Computed values

Task: estimate the PET-OMat-S (machine-learned potential) result for AlCoCu (Pmmm).
Answer: atomic volume 14.2 Å³/atom

Task: estimate the DFT-PBEsol result for ZrHfN2 (P4/mmm).
Answer: atomic volume 11.6 Å³/atom

Task: estimate the PET-OMat-S (machine-learned potential) result for VNbN2 (P-6) (+3% equibiaxial strain in (0001)).
Answer: atomic volume 10.4 Å³/atom

Task: estimate the PBE+U result for SnNi2CaO6 (Amm2).
Answer: atomic volume 11.1 Å³/atom

Task: estimate the DFT-PBEsol result for Sr2CsAsCl2 (P-6m2).
Answer: atomic volume 33.2 Å³/atom

Q: What does EAM (force field) give for CuZr (Pm-3m) (-1.5% biaxial strain in the (111) plane)?
A: The atomic volume is 16.4 Å³/atom.

Q: What does DFT-PBEsol give for LiSb2 (Cmcm)?
A: The atomic volume is 23.5 Å³/atom.

Q: What does DFT-PBEsol give for MoAl2 (Fmmm)?
A: The atomic volume is 15.3 Å³/atom.

Task: estimate the PBE+D3(BJ) result for GeSi5C5Sn (Pm).
Answer: atomic volume 12.4 Å³/atom

Q: What does DFT (r2SCAN) give for wurtzite MgTe (P63mc) (+1% equibiaxial strain in (0001))?
A: The atomic volume is 34.1 Å³/atom.
Experiment gives unstrained MgTe (P63mc) a volume of 33.00 Å³/atom (diffraction).

Q: What does DFT (r2SCAN) give for Nb2WMoSi8 (Cmm2)?
A: The atomic volume is 14.0 Å³/atom.

Task: estimate the DFT (r2SCAN) result for SrTiN2 (P-6m2).
Answer: atomic volume 15.8 Å³/atom

Task: estimate the DFT-PBEsol result for B2 FeCo (-3.6% equibiaxial strain in (001)).
Answer: atomic volume 10.7 Å³/atom
Experimentally, unstrained FeCo (Pm-3m) has a volume of 11.66 Å³/atom (diffraction).

Q: What does BLYP give for cubic TiPbO3?
A: The atomic volume is 13.0 Å³/atom.
Experimentally, TiPbO3 (P4mm) has a volume of 12.67 Å³/atom (158 K, diffraction).

Task: estimate the DFT-PBE result for Li3CsS2 (P-3m1) (+2% equibiaxial strain in (0001)).
Answer: atomic volume 34.2 Å³/atom

Task: estimate the MEAM (force field) result for Ni3Co3Fe2 (P-4m2) (-3% equibiaxial strain in (001)).
Answer: atomic volume 11.0 Å³/atom